First-principles data

PBEsol+SOC predicts that Cd2SSe [P4/mmm] (started as P4/mmm) (remark: doubtful) has a density of electronic states g(E) within roughly 0.2 eV on either side of the Fermi level of 0.124 states/eV per atom.
DFT (PBEsol) predicts that nickel disilicide (NiSi2) [Fm-3m] (at 12 GPa) has a density of electronic states g(E) within roughly 0.2 eV on either side of the Fermi level of 0.286 states/eV per atom and an average Fermi velocity of 6.250 10⁵ m/s.
r2SCAN+rVV10 gives rock-salt TiN [Fm-3m] a density of electronic states g(E) within roughly 0.2 eV on either side of the Fermi level of 0.393 states/eV per atom and an average Fermi velocity of 7.542 10⁵ m/s.
vdW-DF2 gives ε-TiH2 [I4/mmm] (-1.6% biaxial strain in the (001) plane) a density of electronic states g(E) within roughly 0.2 eV on either side of the Fermi level of 0.649 states/eV per atom, an average Fermi velocity of 1.760 10⁵ m/s, a strain energy of 0.610 meV atom⁻¹ and an average in-plane stress (tensile positive) of 0.114 GPa.
DFT-LDA gives hcp silver [P63/mmc] a density of electronic states g(E) within roughly 0.2 eV on either side of the Fermi level of 0.286 states/eV per atom and an average Fermi velocity of 12.41 10⁵ m/s.
PBE+D3(BJ) gives Pt3SSe5 [P3m1] a density of electronic states g(E) within roughly 0.2 eV on either side of the Fermi level of 0.226 states/eV per atom.
r2SCAN+rVV10 gives YPdSn [F-43m] a density of electronic states g(E) within roughly 0.2 eV on either side of the Fermi level of 1.014 states/eV per atom and an average Fermi velocity of 3.195 10⁵ m/s.
r2SCAN+SOC gives Ti2Ir3Pt3B2 [P4mm] (at 6 GPa) a density of electronic states g(E) within roughly 0.2 eV on either side of the Fermi level of 0.458 states/eV per atom.
DFT (PBEsol) gives NiAg2Al5 [Pmm2] (+1.2% biaxial strain in the (001) plane) a density of electronic states g(E) within roughly 0.2 eV on either side of the Fermi level of 0.338 states/eV per atom, a strain energy of 1.635 meV atom⁻¹ and an average in-plane stress (tensile positive) of 1.595 GPa.
optB88-vdW predicts that TaNb3As2P2 [Pmm2] (+2.4% uniaxial strain along [001], other dimensions held) has a density of electronic states g(E) within roughly 0.2 eV on either side of the Fermi level of 0.183 states/eV per atom.
DFT (PBEsol) gives Pt2GeSi [P21/m] a density of electronic states g(E) within roughly 0.2 eV on either side of the Fermi level of 0.245 states/eV per atom.
DFT (PBE) gives SnGe [P63mc] (+1.2% uniaxial strain along [0001]) a density of electronic states g(E) within roughly 0.2 eV on either side of the Fermi level of 0.040 states/eV per atom.
DFT (PBE) gives Sc2TaBiN4 [P-6m2] (+3% uniaxial strain along [1-100], other dimensions held) a density of electronic states g(E) within roughly 0.2 eV on either side of the Fermi level of 0.277 states/eV per atom, a strain energy of 11.62 meV atom⁻¹ and a uniaxial normal stress (compression negative) of 9.923 GPa.
DFT (PBE) gives InGa2N2As [I-4m2] a density of electronic states g(E) within roughly 0.2 eV on either side of the Fermi level of 0.129 states/eV per atom.
r2SCAN meta-GGA predicts that CaCuP [P63/mmc] has a density of electronic states g(E) within roughly 0.2 eV on either side of the Fermi level of 0.099 states/eV per atom.
PBE+rVV10L gives PtTe [R-3m] (+1% biaxial strain in the (0001) plane) a density of electronic states g(E) within roughly 0.2 eV on either side of the Fermi level of 0.479 states/eV per atom and an average Fermi velocity of 8.245 10⁵ m/s.
TPSS predicts that δ-Ni5Ga3 has a density of electronic states g(E) within roughly 0.2 eV on either side of the Fermi level of 0.469 states/eV per atom.
DFT (PBE) predicts that MoFe6Co [P-6m2] has a density of electronic states g(E) within roughly 0.2 eV on either side of the Fermi level of 1.157 states/eV per atom.
DFT (PBE) predicts that RhCo [R-3m] (+3.6% biaxial strain in the (11-20) plane) has a density of electronic states g(E) within roughly 0.2 eV on either side of the Fermi level of 1.446 states/eV per atom, an average Fermi velocity of 3.386 10⁵ m/s, a spin polarisation near the Fermi level of -43.41 %, a maximum local spin moment of 1.994 Bohr magnetons, a strain energy of 39.58 meV atom⁻¹ and an average in-plane stress (tensile positive) of 13.10 GPa.
DFT (PBE) predicts that Sr2MnCoO6 [Fm-3m] (-0.8% uniaxial strain along [110]) has a density of electronic states g(E) within roughly 0.2 eV on either side of the Fermi level of 0.752 states/eV per atom, a spin polarisation near the Fermi level of -14.65 %, a maximum local spin moment of 2.750 Bohr magnetons, a strain energy of 0.586 meV atom⁻¹ and a uniaxial normal stress (compression negative) of -1.786 GPa.
DFT (PBE) gives MnVO4 [Cmmm] a density of electronic states g(E) within roughly 0.2 eV on either side of the Fermi level of 0.432 states/eV per atom, a spin polarisation near the Fermi level of -7.03 % and a maximum local spin moment of 2.651 Bohr magnetons.
rSCAN gives Mg3B5C [Amm2] a density of electronic states g(E) within roughly 0.2 eV on either side of the Fermi level of 0.141 states/eV per atom.
r2SCAN meta-GGA predicts that RuWCN [P-6m2] (at 12 GPa) has a density of electronic states g(E) within roughly 0.2 eV on either side of the Fermi level of 0.613 states/eV per atom.
Measurements on Fe3Si (Fm-3m) find an ordered moment of 1.35 μB (DO3 ordered, for Fe, polarized neutron diffraction). RPBE predicts that D03 triiron silicide has a density of electronic states g(E) within roughly 0.2 eV on either side of the Fermi level of 0.677 states/eV per atom, an average Fermi velocity of 2.899 10⁵ m/s, a spin polarisation near the Fermi level of -16.04 % and a maximum local spin moment of 2.555 Bohr magnetons.
rSCAN predicts that LuPtSn [P-62m] has a density of electronic states g(E) within roughly 0.2 eV on either side of the Fermi level of 0.297 states/eV per atom.
DFT (PBEsol) gives TaNbN2 [P-6m2] (+2% biaxial strain in the (11-20) plane) a density of electronic states g(E) within roughly 0.2 eV on either side of the Fermi level of 0.194 states/eV per atom and an average Fermi velocity of 4.000 10⁵ m/s.
r2SCAN meta-GGA gives WTiO4 [Cmmm] (+1% biaxial strain in the (010) plane) a density of electronic states g(E) within roughly 0.2 eV on either side of the Fermi level of 0.619 states/eV per atom and an average in-plane stress (tensile positive) of 6.146 GPa.
DFT (PBEsol) gives SnSi [Pmma] a density of electronic states g(E) within roughly 0.2 eV on either side of the Fermi level of 0.144 states/eV per atom.
optB88-vdW predicts that Ni3In2Bi2 [C2/m] has a density of electronic states g(E) within roughly 0.2 eV on either side of the Fermi level of 0.545 states/eV per atom.
WC gives WMoN2 [P63/mmc] (+0.75% uniaxial strain along [0001]) a density of electronic states g(E) within roughly 0.2 eV on either side of the Fermi level of 0.366 states/eV per atom.
PBE+SOC predicts that fcc copper has a density of electronic states g(E) within roughly 0.2 eV on either side of the Fermi level of 0.301 states/eV per atom and an average Fermi velocity of 10.93 10⁵ m/s.
DFT-LDA gives Au3AgIn [P3m1] (+2% biaxial strain in the (0001) plane, other dimensions held) a density of electronic states g(E) within roughly 0.2 eV on either side of the Fermi level of 0.323 states/eV per atom, a strain energy of 12.45 meV atom⁻¹ and an average in-plane stress (tensile positive) of 4.960 GPa.